Computed values

Y2GaIn2As (space group Amm2) by PET-MAD-S 1.6 (machine-learned potential) => volume per atom 23.3 Å³ per atom
InGaSe2 (space group I222) by GGA-PBEsol => volume per atom 24.4 Å³ per atom
ordered Hf1.5Zr0.5NbN3 (space group P3m1), biaxially strained by -2% in the (0001) plane by GGA-PBE => volume per atom 11.2 Å³ per atom
Cr2FeCoO6 (space group R3), biaxially strained by +1% in the (11-20) plane by GGA-PBEsol => volume per atom 9.4 Å³ per atom
NbAlN (space group P31m) by GGA-PBE => volume per atom 12.4 Å³ per atom
CaCu5-type lanthanum pentanickel by GGA-PBEsol => volume per atom 13.7 Å³ per atom; vs lab value: volume = 14.42 Å³/atom (diffraction)
Ba2SrTi3O9 (space group P4mm) by rigid-ion Morse (force field) (remark: doubtful) => volume per atom 12.6 Å³ per atom
FeNi2 (space group Cmmm) by PET-OMat-S (machine-learned potential) => volume per atom 11.1 Å³ per atom